Simulation summary

The (001) surface plane of W in Pm-3n (3.1 Å slab) was studied in PBE (remark: doubtful: it includes the strain energy of another functional's geometry), where its surface energy equals 3.52 J/m2. When W (Im-3m) is measured, the mean surface energy is 2.8 J/m² (crystal-vapor).
BaSnHfZrO6 in Fmm2 was studied in MACE-MPA-0+D3(BJ) (machine-learned potential), where its transverse speed of sound in a polycrystal equals 3.005 km/s and its elastic Debye temperature equals 407.3 K.
Within PBE+D3(BJ), a sheet of CuClBr in Cm (1 layer) is found to have a density of states within about 0.2 eV of the Fermi level of 0.945 states/eV per atom.
Within PBE+D3(BJ), YScCl2 in P2/m is found to have a volume of 24.7 Å³/atom.
A C_B center (site 2 of 3) in MoB2 in P63/mmc (1 in every 32 substituted) was studied in PBE, where its substitution energy equals 2.42 eV.
Within HSE06, the (100) surface plane of ThOS in P4/nmm (9.8 Å slab) is found to have an electron affinity of 2.52 eV.
The (010) surface plane of WMoC in P21212 (7.8 Å slab) was studied in vdW-DF-cx, where its work function equals 3.48 eV.
In3Al2As4P in Imm2 was studied in PBE, where its formation energy equals -0.33 eV/atom.
The (10-10) surface plane of Ti4Al2CN in P-3m1 (7.8 Å slab) was studied in LDA (remark: doubtful: it includes the strain energy of another functional's geometry), where its surface energy equals 2.95 J/m2.
A neutral Cu vacancy (site 2 of 2) in Cu2GaAlS4 in I-4 (under +2.25% of biaxial strain in the (001) plane, 32-atom cell) was studied in optB88-vdW (remark: doubtful: the moment doesn't fit the electron count, so bands are partly filled on this k-mesh), where its net spin moment of the cell equals 0.686 μB and its largest spin moment on one atom equals 0.064 μB.
Within PBE, alpha-GeTe in R3m is found to have a lattice constant a of 4.226 Å, a lattice constant c of 10.90 Å, a density of 5.914 g/cm³, a mean distance to the nearest neighbour of 2.853 Å and a shortest distance between two atoms of 2.853 Å. Measurements on it find a = 4.165, c = 10.67 Å (rhombohedral distorted rocksalt, 309 K, hexagonal setting, neutron powder diffraction) and a density of 6.14 g/cm³.
ordered Al0.25Ga0.75N in P-43m was studied in HSE06@PBE, where its theoretical band gap equals 3.40 eV. In the lab, Al0.25Ga0.75N (alloy, amorphous) shows an optical gap of 4.1 eV (film, from transmission cutoff near 300 nm, UV-visible transmission).
Within PBEsol, PdSi in P4/nmm is found to have a density of states within about 0.2 eV of the Fermi level of 0.252 states/eV per atom and a mean Fermi velocity of 7.051 10⁵ m/s.
The (010) surface plane of PdNiGe2 in P21/m (3.5 Å slab) was studied in PBEsol, where its surface energy equals 1.30 J/m2.
A two-dimensional structure of 4H-SnS2 in P63mc (layer number N = 1) was studied in HSE06@PBE, where its theoretical band gap equals 2.38 eV. Experimentally, bulk SnS2 (4-layer polytype, P63mc) has a band gap of 2.22 eV (optical absorption).
Within PBE, ScAl2N3 in Cc is found to have a mean distance from Al to its 4 nearest neighbours of 1.916 Å.
A Bi_Sn center (next to 4 Si) in ordered Sn0.2Ge0.2Si0.6 in Cm (1 in every 6 substituted) was studied in PET-OMAD-S (machine-learned potential), where its substitution energy equals 0.93 eV.
Ga4AlIn3P8 in Pm was studied in MACE-MPA-0 (machine-learned potential), where its energy of mixing from GaAlP2 and GaInP2 in the Pm structure equals 1.194 meV/atom.
LuScY2O6 in Cm was studied in LDA, where its electron effective mass equals 1.52 m_e.
SnPtS4 in P2/m was studied in rev-vdW-DF2 (remark: without LO-TO splitting), where its highest zone-center phonon equals 329 cm-1.
Al2B4P5N in C222 was studied in RPBE, where its hole mass (harmonic mean over directions) equals 0.419 m_e.
ottemannite Sn2S3 in Pnma was studied in PET-OMat-S (machine-learned potential), where its formation energy equals -0.42 eV/atom. Measurements on Sn2S3 (Pnma) find a formation enthalpy of -63 kcal/mol (298 K).
Within r2SCAN, ScInGa2O6 in R3 is found to have an electron effective mass of 0.31 m_e.
A two-dimensional structure of ordered SnS0.5Se1.5 in Pm (3L) was studied in r2SCAN+D3(BJ), where its theoretical band gap equals 0.95 eV.
LiMg2Ga in Fm-3m was studied in optB88-vdW (remark: doubtful: the k-mesh, or the interpolation on it, may be too coarse), where its density of states within about 0.4 eV of the Fermi level equals 0.198 states/eV per atom.
Within r2SCAN, Pb4HfZrTi2O12 in I4mm is found to have a hole mass (harmonic mean over directions) of 0.552 m_e, a highest zone-centre vibration of the computed cell of 833.6 cm⁻¹ and an energy of mixing from Pb2ZrTiO6 and Pb2HfTiO6 in the P4mm structure of 0.190 meV/atom.
Ta2W2CN3 in Fmm2 was studied in PBEsol, where its theoretical band gap equals 0.00 eV.
Within Vashishta (force field), the (0001) surface of alpha-quartz SiO2 in P3221 (5.5 Å film) is found to have a surface energy of 0.36 J/m2. As measured, SiO2 (quartz, P3121) has a mean surface energy of 0.78 J/m² (powder).
Within PBEsol, a two-dimensional structure of GeSb2Te4 (remark: doubtful) is found to have an electron affinity of 4.72 eV.
Within PBE, the (110) surface plane of ordered Hf0.5Zr0.5N in P4/mmm (4.6 Å slab) is found to have a surface energy of 1.45 J/m2.
Within r2SCAN, the (100) surface plane of TiMo6 in C2/m (8.9 Å slab) is found to have a density of states within about 0.2 eV of the Fermi level of 0.699 states/eV per atom.
Within LDA+U, the (110) surface of zinc-blende ZnSe in F-43m (12.2 Å film) (remark: doubtful: it includes the strain energy of another functional's geometry) is found to have a surface energy of 0.53 J/m2. When it is measured, the surface energy is 0.6 J/m² ((110) face, fracture energy, fracture experiments).